| formula | space group | theory | volume [Å³ per atom] | measured |
|---|---|---|---|---|
| MnF3 | No. 62 | r²SCAN+U | 13.1 | MnF3 (C2/c): volume = 12.55 Å³/atom (diffraction) |
| CdPbSe2 | No. 62 | r²SCAN+rVV10 | 29.0 | - |
| InRhO2(OH)2 | R3m | r2SCAN | 10.1 | - |
| CsLiMn2P2 | P4/nmm | r²SCAN+rVV10 | 21.2 | - |